Computed values

| formula | symmetry | case | method | remark | result | experiment |
|---|---|---|---|---|---|---|
| 1T-titanium diselenide | - | - | rVV10 | - | cell volume per atom 22.6 A^3/atom | volume = 21.60 Å³/atom (diffraction) |
| calcite-type iron borate | R3̄c, no. 167 | - | DFT-r2SCAN | - | formation energy per atom -2.12 eV/atom | - |
| BaTe₄O₉ | C2/c, no. 15 | - | r2SCANh | - | formation energy per atom -1.43 eV/atom | - |
| rock-salt silver chloride | Fm3̄m, no. 225 | - | r2SCAN+D3 | - | static relative permittivity 10.1 | static permittivity = 12.3 (rock salt (B1), at 1 MHz) |
| Na₂ZnGe₂S₆ | Cc, no. 9 | - | optB86b-vdW | - | cell volume per atom 23.0 A^3/atom | volume = 22.68 Å³/atom (293 K, diffraction) |
| Ni₂ZrAl | Fm3̄m, no. 225 | - | PBE0 | - | formation energy per atom -0.63 eV/atom | - |
| CsAg5Te3 | P42/mnm | - | r2SCANh | - | formation energy per atom -0.41 eV/atom | - |
| lithium tetraborate | I4₁cd, no. 110 | - | DFT-r2SCAN | - | bulk modulus K 43 GPa | - |
| yttrium iron garnet (YIG) | - | - | r2SCAN0 | - | calculated bandgap energy 4.54 eV | band gap = 2.8 eV |
| Heusler Ni₂TiAl | - | - | DFT-r2SCAN | - | lattice parameter along the a axis 5.843 Å | a = 5.872 Å (Cu2MnAl type) |
| HoIr | Pm3̄m, no. 221 | - | BLYP | 4f moments left out | Ir spin moment 0.00 μ_B | - |
| antimony sulfobromide | Pnma, no. 62 | - | r2SCANh | - | lattice parameter along the a axis 8.515 Å; lattice parameter b 3.965 Å; length of lattice vector c 10.045 Å | a = 8.2, b = 3.95, c = 9.7 Å (diffraction, on the paper's own axes) |
| Fe4O5 | Cmcm | - | PBE+U | - | elastic stiffness coefficient c33 255 GPa; elastic stiffness coefficient c44 61.3 GPa; elastic stiffness coefficient c66 57.7 GPa | - |
| HgF | I4/mmm | - | r2SCAN+D4 | - | formation energy per atom -1.37 eV/atom | formation enthalpy = -485.34 kJ/mol for Hg2F2 (298 K) |
| cristobalite-type boron phosphate | I4̄, no. 82 | - | revPBE | - | calculated bandgap energy 7.30 eV | - |
| chalcopyrite zinc germanium phosphide | I4̄2d, no. 122 | using the r²SCAN-relaxed structure | G0W0@r2SCAN | - | calculated smallest direct gap 2.15 eV | smallest direct gap = 2.34 eV (chalcopyrite, 298 K, at Gamma) |
| K₂CuNbS₄ | Fddd, no. 70 | - | PBE0 | - | lattice parameter along the a axis 5.577 Å; lattice parameter b 13.339 Å; length of lattice vector c 23.403 Å | a = 5.585, b = 13.132, c = 23.126 Å (diffraction, on the paper's own axes) |
| Cs2W3O9(TeO3) | P63 | - | DFT-r2SCAN | - | E_coh 5.61 eV/atom | - |
| alpha-ZrCr₂ | - | - | revTPSS | - | bulk modulus K 196 GPa | bulk modulus = 162 GPa (C15) |
| cesium hydroxide | Cmc2₁, no. 36 | - | r2SCANh | - | formation energy per atom -1.40 eV/atom | CsOH (Cmcm): formation enthalpy = -97.2 kcal/mol (298 K) |
| thorium disilicide | P6/mmm, no. 191 | - | DFT-r2SCAN | - | cell volume per atom 20.4 A^3/atom | volume = 20.38 Å³/atom (diffraction) |
| NaCl-type strontium oxide | - | using the r²SCAN-relaxed structure | r2SCANh | - | calculated smallest direct gap 4.70 eV | smallest direct gap = 5.79 eV (at X, at an unstated temperature, by optical measurements, on a single crystal) |
| potassium nitrate phase II | - | - | BLYP | - | lattice parameter along the a axis 6.790 Å; lattice parameter b 5.541 Å; length of lattice vector c 9.371 Å | a = 5.41 Å (oP20, on the paper's own axes) |
| BiMg₂VO₆ | Pnma, no. 62 | - | DFT-r2SCAN | - | optical permittivity ε_opt 3.77 | - |
| half-Heusler YNiSb | - | - | B3LYP | - | cell volume per atom 21.9 A^3/atom | volume = 20.96 Å³/atom (diffraction) |
| ytterbium titanate | Fd3̄m, no. 227 | - | PBE+D3 | - | net magnetic moment μ 0.18 μB/atom | - |
| Co₂MnSn | Fm3̄m, no. 225 | - | BEEF-vdW | - | formation energy per atom -0.12 eV/atom | formation enthalpy = -62.41 kJ/mol (powder, 298 K, high-temperature direct synthesis calorimetry) |
| barium zinc fluoride | Cmc2₁, no. 36 | at the r2SCAN+D4 geometry | DFT-r2SCAN | of the electrons alone, at long wavelengths | index of refraction (n) 1.55; refractive index anisotropy (Δn) 0.0311 | refractive index = 1.517 (at 530 nm, middle principal value) |
| senarmontite (antimony trioxide) | - | - | revPBE | - | cell volume per atom 25.6 A^3/atom | volume = 17.17 Å³/atom (diffraction) |
| YAuGe | P63mc | - | r2SCANh | - | Debye temperature 282 K | Debye temperature = 289 K (calorimetric, T^3 term of the low-temperature specific heat) |
| theta-CuAl2 | I4/mcm | - | DFT-HSE06 | - | cell volume per atom 14.7 A^3/atom | volume = 14.96 Å³/atom (diffraction) |
| Ta₄AlC₃ MAX phase | - | - | rVV10 | without LO-TO splitting | maximum zone-center phonon frequency (no LO-TO splitting) 651 cm⁻¹ | highest zone-centre phonon = 685 cm⁻¹ (α, highest Raman-active mode, E1g, Raman spectroscopy) |